First-principles data

B2 ZnAu (#221), V_Zn^0, 32-atom cell; r²SCAN; mean outward shift of the defect site's first shell of neighbours -0.044 Å; largest shift of a host atom 0.044 Å
NbCoO4(110) slab (#12), 7.2 Å film; GGA-PBEsol; mean distance to the nearest neighbour 1.843 Å; distance between the film's outermost nuclei 6.359 Å; shortest distance between two atoms 1.808 Å
VWMoSi6 (Fmm2); GGA-PBE; density of states within about 0.2 eV of the Fermi level 0.334 states/eV per atom
wurtzite magnesium oxide(10-10) slab (#186), 8.6 Å film; GGA-PBE; calculated smallest direct gap 2.871 eV [experimental value: bulk MgO (Fm-3m): band gap 7.6 eV]
Mo3CrN4 (P-3m1), neutral O interstitial, 32-atom cell; GGA-PBEsol; density of states within about 0.4 eV of the Fermi level 0.448 states/eV per atom; spin polarisation near the Fermi level 2.49 %; net spin moment of the cell 0.274 μB; largest spin moment on one atom 1.020 μB
GaTeCl (Pnnm); r²SCAN+D3(BJ); lattice constant a 5.853 Å; lattice constant b 14.46 Å; lattice constant c 4.092 Å; density 4.464 g/cm³; mean distance to the nearest neighbour 2.334 Å; mean spacing of the layers 7.231 Å [experimental value: a = 5.852, b = 14.466, c = 4.082 Å (diffraction, on the paper's own axes); GaTeCl (phase not stated): density 4.17 g/cm³]
Ga3In5Te2Se2S4 (#156); DFT-LDA (remark: doubtful: it includes the strain energy of another functional's geometry); formation energy -0.50 eV per atom
CaBe2Ge2-type Ni2LaAs2(100) slab, 4.3 Å film; GGA-PBE; work function 3.98 eV
ordered PtGe0.5Si0.5(100) slab (#51), 4.9 Å film; GGA-PBEsol; density of states within about 0.2 eV of the Fermi level 0.179 states/eV per atom
Pb3SSeTe (P3m1), (11-20) surface, 6.6 Å film; HSE; electron affinity 3.79 eV
ordered Sn0.25Si0.75 (#63); r²SCAN; lattice constant a 8.095 Å; lattice constant b 11.47 Å; lattice constant c 4.032 Å
ordered Ga0.5Al0.5N(010) slab (#26), 16.3 Å film; GGA-PBEsol; electron affinity 3.54 eV